Simulation summary

Within r²SCAN, HfZr2P (P42/n) is found to have an atomic volume of 19.4 Å^3/atom.
hexagonal Pt₃Y₄Nd₃ (P6₃mc) was studied in r²SCAN (remark: 4f moments left out), where its total magnetic moment per atom equals 0.25 μB per atom.
Within r²SCAN, tetragonal Sr₁₉O₂₀ (P4/n) is found to have an atomic volume of 17.6 Å^3/atom.
Within SCAN, tetragonal HfGeO₄ (hafnium germanate) (I4₁/a) is found to have an atomic volume of 10.3 Å^3/atom. Experimentally, HfGeO4 (I41/a) has a volume of 10.34 Å³/atom (diffraction).
the hexagonal Nd₃WO₉B(11-20) surface (P6₃) was studied in r²SCAN (remark: 4f levels left out), where its semilocal EA equals 1.59 eV and its ionisation energy I at the semilocal level equals 5.40 eV.
the monoclinic Hg₁₁GdPSe₄S₇(110) surface (Pc) was studied in r2SCAN+rVV10 (remark: perhaps lowered by a distortion), where its surface energy equals 0.44 J m⁻².
orthorhombic Cu₂SiSe₂S (Cmc2₁) was studied in HSE06, where its theoretical bandgap energy equals 1.90 eV.
Within r2SCAN+rVV10, tetragonal Bi₃O₂Se₃ (I4/mmm) is found to have a vacuum level difference across the freestanding monolayer of 0.00 eV.
Within r²SCAN, Zn2Al (P-3m1) is found to have an atomic volume of 14.9 Å^3/atom.
Within r²SCAN, hexagonal Ga₂In₂CuO₇ (P6₃/mmc) is found to have a modulus of rigidity of 50 GPa and a Young's modulus E of 137 GPa.
orthorhombic Sc₂GeS₄ (Ima2) was studied in G0W0 with spin-orbit coupling, where its theoretical bandgap energy equals 2.11 eV.
trigonal Al₂Au₂Ta₂C (P-3m1) was studied in r²SCAN, where its modulus of rigidity equals 70 GPa and its Young's modulus E equals 184 GPa.
monoclinic AuPt₄Pd (C2/m) was studied in PBEsol, where its density ρ equals 19.66 g cm⁻³ and its electronic density of states at the Fermi level N(EF) equals 1.60 per eV per atom.
Within r²SCAN, triclinic Ta₇IrLaK₇O₂₄ (P1) is found to have a formation energy of -2.85 eV per atom.
Within r²SCAN, tetragonal SnOsTaHf (P4/nmm) is found to have a density ρ of 14.21 g cm⁻³, an energy above the convex hull of competing phases of 133 meV atom⁻¹, a cohesive energy (E_coh) of 6.74 eV per atom and an electronic density of states at the Fermi level N(EF) of 0.47 per eV per atom.
Within HSE06, tetragonal TaCuAg₂S₄ (P-42m) is found to have a theoretical minimum direct band gap of 3.40 eV, a bandgap calculated with spin–orbit coupling (SOC) of 2.78 eV, a density ρ of 4.63 g cm⁻³ and an energy above the convex hull of competing phases of -7 meV atom⁻¹.
The (001) surface of Rh2SnTe (P21/m) was studied in r²SCAN (remark: on (001), with the saddle 0.38 eV below the gas), where its r2SCAN H₂(g) dissociative chemisorption barrier equals 0 eV.
tetragonal Ta₄N₅ (I4/m) (compare: mixture) was studied in LDA against the same mixture relaxed again, where its formation energy with respect to competing phases (LDA) equals -18 meV atom⁻¹.
Within HSE06+D3, LaGeSe3 (R-3) is found to have a formation energy of -1.19 eV per atom.
Within r²SCAN, ZrAl3-type Pd₃Mn is found to have a density ρ of 10.46 g cm⁻³, an energy above the convex hull of competing phases of -4 meV atom⁻¹, a cohesive energy (E_coh) of 4.25 eV per atom and an electronic density of states at the Fermi level N(EF) of 0.77 per eV per atom.
monoclinic B₇AsP₆ (C2) was studied in r²SCAN, where its K0 equals 165 GPa.
hexagonal Ti₈Ge₃N₆ (P-6m2) was studied in a learned potential, on a structure that the potential relaxed and DFT didn't, where its volume after relaxation with a machine-learning interatomic potential instead of DFT equals 11.43 Å^3/atom, its MLFF formation energy E_form of the MLFF-optimised structure without DFT re-optimisation equals -1.395 eV per atom and its MLIP energy above competing phases (MLIP-relaxed structure, no DFT relaxation) equals 26 meV atom⁻¹.
the tetragonal Co₅Fe₄(310) surface (I4/mmm) was studied in r²SCAN, where its surface energy equals 2.88 J m⁻².
Within r2SCAN+rVV10, the (10-3) surface of NaSiSe2 (P-1) is found to have a surface energy of 0.43 J m⁻².
CsGa4O(OH)3F8 (Cm) was studied in r²SCAN, where its total magnetic moment per atom equals 0.00 μB per atom.
Within r²SCAN, monoclinic Zr₅HfN₄ (C2/m) is found to have a formation energy of -1.57 eV per atom.
orthorhombic BeSiP₂ (Pna2₁) was studied in r²SCAN, where its theoretical bandgap energy equals 1.48 eV.
Within r²SCAN, orthorhombic CrB₂ (chromium diboride) (Pbam) is found to have a density ρ of 4.77 g cm⁻³, an energy above the convex hull of competing phases of 205 meV atom⁻¹, a cohesive energy (E_coh) of 5.44 eV per atom and an electronic density of states at the Fermi level N(EF) of 0.20 per eV per atom. Measurements on CrB2 (P6/mmm) find a density of 5.22 g/cm³ (pycnometry).
Within HSE06, chalcopyrite GaInSb₂ is found to have a total magnetic moment per atom of 0.00 μB per atom.
Within r²SCAN, tetragonal Ni₈CsSi₈ (P4/m) is found to have a formation energy of -0.23 eV per atom.
monoclinic WVNaRb₄O₄F₈ (Cm) was studied in derived from HSE06, and from the study of self-trapping (r2SCAN+rVV10, with the carrier's self-interaction removed), with any spin-orbit correction, where its theoretical band gap (including any spin-orbit correction) minus the self-trapped hole level depth equals 2.10 eV.
Within r²SCAN, cubic RuThTe (F-43m) is found to have a modulus of rigidity of 42 GPa and a Young's modulus E of 113 GPa.